Calculated properties

Formula  System  Method  Lattice constant a [Å]  Lattice constant b [Å]  Lattice constant c [Å]  Density [g/cm³]  Mean distance to the nearest neighbour [Å]  Shortest distance from Ga to its first shell of neighbours [Å]  measured
delta-Ni₅Ga₃  +3% uniaxial strain parallel to [100]  DFT-PBE  6.980  7.468  3.705  8.643  2.480  2.439  Ni5Ga3 (Cmmm): a = 6.72, b = 7.53, c = 3.77 Å (diffraction, on the paper's own axes)